Q: What does PBEsol give for Ag4Zn2SnSiO8 (P1)?
A: The average volume per atom is 14 Å^3/atom.

Q: What does PET-MAD-S 1.6 (machine-learned potential) give for TaRh2 (Cmcm)?
A: The average volume per atom is 15 Å^3/atom.

Q: What does r2SCAN+rVV10 give for NiRu (#156)?
A: The average volume per atom is 12 Å^3/atom.

Q: What does SevenNet-0 (machine-learned potential) give for GaF3 (#167)?
A: The average volume per atom is 13 Å^3/atom.
In experiments on GaF3 (R-3c), the volume is 11.77 Å³/atom (293 K, diffraction).

Task: estimate the PET-MAD-S 1.6 (machine-learned potential) result for SnTa4C2P (#187).
Answer: average volume per atom 15 Å^3/atom

Q: What does PBEsol give for In2Al2Mo2Sc (#44)?
A: The average volume per atom is 18 Å^3/atom.

Q: What does PBEsol give for Y2Se3S (#1)?
A: The average volume per atom is 25 Å^3/atom.

Task: estimate the PET-OMat-S+D3(BJ) (machine-learned potential) result for TaCuRb2Se4 (#70).
Answer: average volume per atom 30 Å^3/atom
Measurements on it find a volume of 31.01 Å³/atom (diffraction).

Q: What does r²SCAN give for SrCaTi2O6 (I-42m)?
A: The average volume per atom is 12 Å^3/atom.

Q: What does PET-MAD-S 1.6 (machine-learned potential) give for RuTiSi (#62)?
A: The average volume per atom is 14 Å^3/atom.
In the lab, RuTiSi (Ima2) shows a volume of 14.16 Å³/atom (diffraction).

Task: estimate the r²SCAN result for RhZrSc4 (#12).
Answer: average volume per atom 22 Å^3/atom

Q: What does PET-MAD-S 1.6 (machine-learned potential) give for Fr2NaAlCl6 (Fm-3m)?
A: The average volume per atom is 28 Å^3/atom.

Q: What does SevenNet-0 (machine-learned potential) give for NiSb2 (#205)?
A: The average volume per atom is 21 Å^3/atom.
Experimentally, NiSb2 (Pnnm) has a volume of 20.95 Å³/atom (diffraction).

Task: estimate the PBEsol result for Cu2O (#63).
Answer: average volume per atom 13 Å^3/atom
Experiment gives Cu2O (Pn-3m) a volume of 12.96 Å³/atom (diffraction).

Task: estimate the r²SCAN result for Ag2SiSe3 (Cmc21).
Answer: average volume per atom 25 Å^3/atom

Task: estimate the PBEsol result for InZnCsCl6 (#149).
Answer: average volume per atom 31 Å^3/atom

Q: What does PBEsol give for ZnAuNi2 (#139)?
A: The average volume per atom is 13 Å^3/atom.

Task: estimate the r²SCAN result for B2 PdAl (Pm-3m).
Answer: average volume per atom 14 Å^3/atom

Task: estimate the r²SCAN result for La3IrO7 (Cmcm).
Answer: average volume per atom 15 Å^3/atom

Task: estimate the PET-OMat-S (machine-learned potential) result for GaAl2Zr6N3 (#12).
Answer: average volume per atom 16 Å^3/atom

Task: estimate the PBEsol result for InPt2SrSb (#11).
Answer: average volume per atom 23 Å^3/atom

Q: What does r²SCAN give for KCO2H (Cmcm)?
A: The average volume per atom is 14 Å^3/atom.

Q: What does HSE06 give for VNbO5 (#129)?
A: The average volume per atom is 13 Å^3/atom.

Task: estimate the PBEsol result for Sn2Au2PdSb2 (#12).
Answer: average volume per atom 23 Å^3/atom

Q: What does r²SCAN give for SnIrSe (#14)?
A: The average volume per atom is 20 Å^3/atom.

Q: What does MEAM (force field) give for Fe5Mn3 (#25)?
A: The average volume per atom is 12 Å^3/atom.

Q: What does HSE06 give for Rb2SiH5F (#107)?
A: The average volume per atom is 16 Å^3/atom.

Task: estimate the BEEF-vdW result for Sr2Cs2STe2 (#12).
Answer: average volume per atom 49 Å^3/atom

Task: estimate the HSE06 result for Lu2Ge2O7 (#12).
Answer: average volume per atom 14 Å^3/atom
Measurements on Lu2Ge2O7 (P41212) find a volume of 12.43 Å³/atom (diffraction).

Q: What does PBEsol give for CuBa2O2ClBr (#42) (remark: doubtful: it relaxed to a cell whose proportions differ from the given one's by over 8%)?
A: The average volume per atom is 20 Å^3/atom.

Task: estimate the PBEsol result for In2Au3Pd4 (#12).
Answer: average volume per atom 16 Å^3/atom

Task: estimate the PBEsol result for LaYGa2 (I4/mmm).
Answer: average volume per atom 24 Å^3/atom